Computed values

Formula & Symmetry & Theory & Cell volume per atom [Å³/atom] & expt. \\
\hline
B2 ScCu & Pm-3m & PET-MAD-S 1.6 (machine-learned potential) & 17.1 & volume = 17.26 Å³/atom (diffraction) \\